Calculated properties

compound & symmetry & case & theory & result & measured \\
\hline
La$_2$Pd$_4$AuSb$_3$ & C222, orthorhombic & Li at the Pd position (LiPd) (site 2 of 3), 1 in 12 & DFT-PBEsol & a-axis length 6.307 Å; cell parameter along the b axis 6.423 Å; c 10.69 Å; doped-site bond distance d$_{avg}$, averaged over the 4 nearest neighbours 2.677 Å; per-atom volume change ΔV/V$_0$ -0.194 % & - \\
Hf2PdAg3 & P4mm & - & DFT-r2SCAN & a-axis length 3.500 Å; c 8.797 Å & - \\
YIrSn & Pnma, orthorhombic & Cu at the Ir position (CuIr), 1 in 8 & DFT-r2SCAN & a-axis length 7.079 Å; cell parameter along the b axis 4.531 Å; c 7.950 Å; doped-site bond distance d$_{avg}$, averaged over the 9 nearest neighbours 2.962 Å; per-atom volume change ΔV/V$_0$ 0.226 % & - \\
Ga2AlNP2 & P3m1 & - & DFT-r2SCAN & a-axis length 3.642 Å; c 17.97 Å & - \\
WSnS$_4$ & P$\bar{3}$m1, trigonal & Se at the S position (SeS) (site 3 of 4), 1 in 24 & r2SCAN+D3(BJ) & a-axis length 3.372 Å; c 24.69 Å; doped-site bond distance d$_{avg}$, averaged over the 3 nearest neighbours 2.572 Å; per-atom volume change ΔV/V$_0$ 0.602 % & - \\
In$_7$N$_6$As & P1, triclinic & O at the N position (ON) (site 3 of 6), 1 in 12 & DFT-r2SCAN & a-axis length 3.659 Å; cell parameter along the b axis 8.093 Å; c 8.929 Å; doped-site bond distance d$_{avg}$, averaged over the 4 nearest neighbours 2.259 Å; per-atom volume change ΔV/V$_0$ 0.723 % & - \\
monoclinic Cu$_2$SiS$_3$ & - & Sb at the Si position (SbSi), 1 in 6 & DFT-r2SCAN & a-axis length 6.337 Å; cell parameter along the b axis 11.10 Å; c 6.504 Å; doped-site bond distance d$_{avg}$, averaged over the 4 nearest neighbours 2.564 Å; per-atom volume change ΔV/V$_0$ 3.115 % & - \\
HfV$_2$MoO$_{10}$ & Pmn2$_1$, orthorhombic & - & DFT-r2SCAN & a-axis length 5.591 Å; cell parameter along the b axis 11.95 Å; c 7.031 Å & - \\
corundum-type In$_2$O$_3$ & R$\bar{3}$c, rhombohedral & Be at the In position (BeIn), 1 in 12 & DFT-r2SCAN & a-axis length 5.433 Å; c 14.79 Å; doped-site bond distance d$_{avg}$, averaged over the 6 nearest neighbours 2.326 Å; per-atom volume change ΔV/V$_0$ -1.728 % & - \\
AgCuF$_6$ & C2, monoclinic & - & DFT-r2SCAN & a-axis length 4.863 Å; cell parameter along the b axis 8.420 Å; c 4.693 Å; density ρ 4.933 g/cm3; nearest-neighbor distance averaged over all atoms 1.904 Å & - \\
MgScPt$_4$Si$_2$ & Amm2, orthorhombic & Cu at the Pt position (CuPt) (site 2 of 2), 1 in 12 & DFT-r2SCAN & a-axis length 6.995 Å; cell parameter along the b axis 3.570 Å; c 9.989 Å; doped-site bond distance d$_{avg}$, averaged over the 3 nearest neighbours 2.499 Å; per-atom volume change ΔV/V$_0$ -0.633 % & - \\
Rb$_2$PdF$_6$ & Fm$\bar{3}$m, cubic & - & DFT-HSE06 & a-axis length 8.719 Å; density ρ 3.921 g/cm3; nearest-neighbor distance averaged over all atoms 2.167 Å; minimum interatomic distance 1.902 Å & a = 8.57 Å (diffraction) \\
Mg$_3$YCu$_8$ & P1, triclinic & - & DFT-r2SCAN & a-axis length 4.976 Å; cell parameter along the b axis 4.983 Å; c 8.704 Å & - \\
Sc$_2$NbZn & P4/mmm, tetragonal & Mo at the Nb position (MoNb), 1 in 8 & DFT-r2SCAN & a-axis length 3.125 Å; c 7.940 Å; doped-site bond distance d$_{avg}$, averaged over the 12 nearest neighbours 3.079 Å; per-atom volume change ΔV/V$_0$ -0.653 % & - \\
PdAl$_2$ & Fm$\bar{3}$m, cubic & Pt at the Pd position (PtPd), 25% Pt & DFT-r2SCAN & a-axis length 5.900 Å; doped-site bond distance d$_{avg}$, averaged over the 8 nearest neighbours 2.551 Å; per-atom volume change ΔV/V$_0$ -0.120 % & - \\
MgNiSi & I4/mmm, tetragonal & Ge at the Si position (GeSi), 1 in 10 & DFT-r2SCAN & a-axis length 3.901 Å; c 11.83 Å; doped-site bond distance d$_{avg}$, averaged over the 10 nearest neighbours 2.638 Å; per-atom volume change ΔV/V$_0$ 0.408 % & - \\
ordered In$_{0.75}$Al$_{0.25}$Sb & P3m1, trigonal & - & DFT-HSE06 & a-axis length 4.550 Å; c 14.97 Å; density ρ 5.309 g/cm3; nearest-neighbor distance averaged over all atoms 2.769 Å; minimum interatomic distance 2.681 Å & - \\
cubic BaSnO$_3$ & Pm$\bar{3}$m, cubic & Sc at the Ba position (ScBa), 14.3% Sc & DFT-r2SCAN & a-axis length 4.150 Å; per-atom volume change ΔV/V$_0$ 1.346 % & - \\
Ra$_2$ZnTeO$_6$ & Fm$\bar{3}$m, cubic & Ga at the Zn position (GaZn), 1 in 4 & DFT-r2SCAN & a-axis length 8.283 Å; doped-site bond distance d$_{avg}$, averaged over the 6 nearest neighbours 2.112 Å; per-atom volume change ΔV/V$_0$ 0.226 % & - \\
gamma2-Mn5Al8 & R3m & Mg substituting for Mn (next to 6 Al and 6 Mn), 1 in 10 & DFT-r2SCAN & a-axis length 13.00 Å; c 7.919 Å; doped-site bond distance d$_{avg}$, averaged over the 12 nearest neighbours 2.812 Å; per-atom volume change ΔV/V$_0$ 3.522 % & - \\
Co5Ni2Ga & Amm2 & Pb substituting for Ga, 1 in 4 & DFT-r2SCAN & a-axis length 4.097 Å; cell parameter along the b axis 4.971 Å; c 8.873 Å; doped-site bond distance d$_{avg}$, averaged over the 12 nearest neighbours 2.609 Å; per-atom volume change ΔV/V$_0$ 2.880 % & - \\
CuCrSnSe$_4$ & Imma, orthorhombic & - & DFT-r2SCAN & a-axis length 7.540 Å; cell parameter along the b axis 7.667 Å; c 10.71 Å; density ρ 5.905 g/cm3; nearest-neighbor distance averaged over all atoms 2.480 Å; mean bond length at the Cu site for 4-fold coordination 2.422 Å & CuCrSnSe4 (cubic, Fd-3m): density 5.962 g/cm³ (X-ray density) \\
pilsenite (Bi$_4$Te$_3$) & R$\bar{3}$m, rhombohedral & Pt at the Bi position (PtBi) (6-fold site), 1 in 16 & DFT-r2SCAN & a-axis length 4.436 Å; c 42.99 Å; doped-site bond distance d$_{avg}$, averaged over the 6 nearest neighbours 2.798 Å; per-atom volume change ΔV/V$_0$ -2.975 % & - \\
Ag$_2$In$_2$S$_3$Se & C2, monoclinic & Cl at the S position (ClS) (site 1 of 2), 1 in 12 & DFT-r2SCAN & a-axis length 13.06 Å; cell parameter along the b axis 5.923 Å; c 6.034 Å; doped-site bond distance d$_{avg}$, averaged over the 4 nearest neighbours 2.886 Å; per-atom volume change ΔV/V$_0$ 2.147 % & - \\